Simulation summary

We ran r2SCAN+U on trirutile-type manganese(II) antimonate and found that its largest atomic moment is 4.18 μB, its magnetisation is 0.00 T and its lead of parallel spins over the best other order is -6 meV per magnetic atom. Experiment gives MnSb2O6 (P321) an ordered moment of 4.12 μB (for Mn, 6 K, neutron powder diffraction). Experiment gives MnSb2O6 (trigonal chiral layered, P321) a saturation moment per atom of 0.5444 μB (powder, in a saturating field, 2.4 K, pulsed-field magnetisation).
When LiV3S6 in P-1 is calculated with r2SCAN, the largest atomic moment is 1.28 μB, the magnetisation is 0.00 T and the size of the spin polarisation at Fermi level is 0.0 %.
When rhombohedral LuCo3 in No. 166 is calculated with r2SCAN, the largest atomic moment is 1.85 μB, the magnetisation is 0.88 T, the size of the spin polarisation at Fermi level is 63 % and the lead of parallel spins over the best other order is 70 meV per magnetic atom.
We ran r2SCAN+U on Cs4NiO5 in C2/m (remark: the magnetic order is undecided) and found that its largest atomic moment is 0.79 μB, its magnetisation is 0.05 T and its lead of parallel spins over the best other order is 0.0 meV per magnetic atom.
We ran r2SCAN on alpha-MnAs in P63/mmc and found that its largest atomic moment is 3.73 μB, its magnetisation is 1.23 T, its size of the spin polarisation at Fermi level is 7 % and its lead of parallel spins over the best other order is 75 meV per magnetic atom. In experiments on it, the ordered moment is 2.7 μB (NiAs type, powder, for Mn, 293 K, magnetic form factor extrapolated to zero scattering vector, neutron diffraction) and the saturation magnetisation is 0.84 T (298 K, approximate).
We ran r2SCAN on tetragonal NaTc2As2 in No. 139 (remark: the magnetic order is undecided) and found that its largest atomic moment is 0.52 μB, its magnetisation is 0.00 T, its size of the spin polarisation at Fermi level is 0.0 % and its lead of parallel spins over the best other order is -1 meV per magnetic atom.
When monoclinic Co3Te2Se2 in No. 12 is calculated with r2SCAN+rVV10, the largest atomic moment is 1.90 μB, the magnetisation is 0.00 T, the size of the spin polarisation at Fermi level is 0.0 % and the lead of parallel spins over the best other order is -53 meV per magnetic atom.
When orthorhombic CdFeO3 in No. 62 is calculated with r2SCAN+U, the largest atomic moment is 3.52 μB, the magnetisation is 0.88 T, the size of the spin polarisation at Fermi level is 100 % and the lead of parallel spins over the best other order is 15 meV per magnetic atom.
We ran r2SCAN+U on K2CoPtF6 in P4/m and found that its largest atomic moment is 2.59 μB and its magnetisation is 0.00 T.
When hexagonal RbScBr3 in No. 194 is calculated with r2SCAN, the largest atomic moment is 0.06 μB, the magnetisation is 0.01 T and the size of the spin polarisation at Fermi level is 40 %.
We ran r2SCAN on rhombohedral La2Fe2Co12Cu3 in No. 160 and found that its largest atomic moment is 2.97 μB, its magnetisation is 1.14 T, its size of the spin polarisation at Fermi level is 44 % and its lead of parallel spins over the best other order is 94.6 meV per magnetic atom.
When rhombohedral Mn2FeMoO6 in No. 146 is calculated with r2SCAN, the largest atomic moment is 4.01 μB, the magnetisation is 0.43 T and the lead of parallel spins over the best other order is -101 meV per magnetic atom. Experimentally, Mn2FeMoO6 (R3) has an ordered moment of 4 μB (for Mn, 10 K, powder neutron diffraction).
When monoclinic Cs2CrTiCl6 in No. 13 is calculated with r2SCAN+U, the largest atomic moment is 3.43 μB, the magnetisation is 0.00 T and the lead of parallel spins over the best other order is -73 meV per magnetic atom.
When MnPt in P4/mmm is calculated with PBE, the largest atomic moment is 3.68 μB, the magnetisation is 0.00 T, the size of the spin polarisation at Fermi level is 0.0 % and the lead of parallel spins over the best other order is -312 meV per magnetic atom. In the lab, it shows an ordered moment of 4.3 μB (for Mn, atomically ordered).
When LaGdCo2O6 in Pmn21 is calculated with r2SCAN, the largest atomic moment is 6.87 μB and the magnetisation is 0.75 T.
When tetragonal Ti5Sn2Si in No. 140 is calculated with r2SCAN, the largest atomic moment is 0.32 μB, the magnetisation is 0.00 T, the size of the spin polarisation at Fermi level is 0.0 % and the lead of parallel spins over the best other order is -4 meV per magnetic atom.